Within r2SCAN+rVV10, Hg2BaCs2F4 (C2/m) is found to have a calculated band-gap energy of 1.95 eV.

Within DFT-r2SCAN, ZnPr2BaS5 (I4/mcm) (remark: 4f levels left out) is found to have a calculated band-gap energy of 1.58 eV.

Ge2(OH)Br·H2O (Cm) was studied in DFT-HSE06, where its calculated band-gap energy equals 0.72 eV.

Re2TlNaO8 (P-3m1) was studied in r2SCAN+rVV10, where its calculated band-gap energy equals 4.13 eV.

Within DFT-HSE06, MoSnO4 (P213) is found to have a calculated band-gap energy of 3.96 eV.

NaSb3O4I2 (P1) was studied in G0W0 with spin-orbit coupling, where its calculated band-gap energy equals 3.62 eV.

Within DFT-HSE06, 2M-WS2 is found to have a calculated band-gap energy of 0.00 eV. Measurements on WS2 (layered van der Waals crystal, P63/mmc) find a band gap of 1.4 eV (300 K, ionic liquid-gated ambipolar transistor transfer curves).

Within G0W0 with spin-orbit coupling, Na2HgSnS4 (I-4) is found to have a calculated band-gap energy of 3.03 eV.

PdBrF (P3m1) was studied in DFT-HSE06, where its calculated band-gap energy equals 2.38 eV.

HfK2Se3 (P-31m) was studied in DFT-HSE06, where its calculated band-gap energy equals 2.75 eV.

Within DFT-r2SCAN, RbCsSeO3 (P-3m1) is found to have a calculated band-gap energy of 4.64 eV.

Within DFT-HSE06, MgAgF3 (R-3) is found to have a calculated band-gap energy of 3.99 eV.

GaGeSiP (R3m) was studied in DFT-HSE06, where its calculated band-gap energy equals 1.44 eV.

Within DFT-r2SCAN, K3VO(CO3)(O2)2 (Cm) is found to have a calculated band-gap energy of 2.70 eV.

Hg2Zn3C4N4Cl2 (C222) was studied in DFT-HSE06, where its calculated band-gap energy equals 4.51 eV.

alpha-V2Zn2O7 was studied in DFT-r2SCAN, where its calculated band-gap energy equals 2.80 eV.

Ba2CdB2O6 (C2/m) was studied in DFT-HSE06, where its calculated band-gap energy equals 5.04 eV.

Within evGW0, NiZnLa2O6 (R-3) is found to have a calculated band-gap energy of 2.46 eV.

Within G0W0 with spin-orbit coupling, Nb2SrO6 (Pmc21) is found to have a calculated band-gap energy of 3.64 eV. Experiment gives Nb2SrO6 (P21/c) a band gap of 4.18 eV (powder, UV-vis diffuse reflectance absorption edge).

zincblende GaN was studied in an optimally tuned hybrid with spin-orbit coupling, where its calculated band-gap energy equals 3.26 eV. When it is measured, the band gap is 3.24 eV (zincblende, 300 K, direct).

Within r2SCAN+rVV10, GeO2 (P-31m) is found to have a calculated band-gap energy of 4.26 eV. Experiment gives GeO2 (rutile, P42/mnm) a band gap of 4.68 eV.

Within DFT-HSE06, SnCa3S4 (Pmmm) is found to have a calculated band-gap energy of 1.83 eV.

Within r2SCAN+rVV10, K2Ba2Pt (P3m1) is found to have a calculated band-gap energy of 0.00 eV.

Within DFT-HSE06, MgLi4SeS2 (R-3m) is found to have a calculated band-gap energy of 4.19 eV.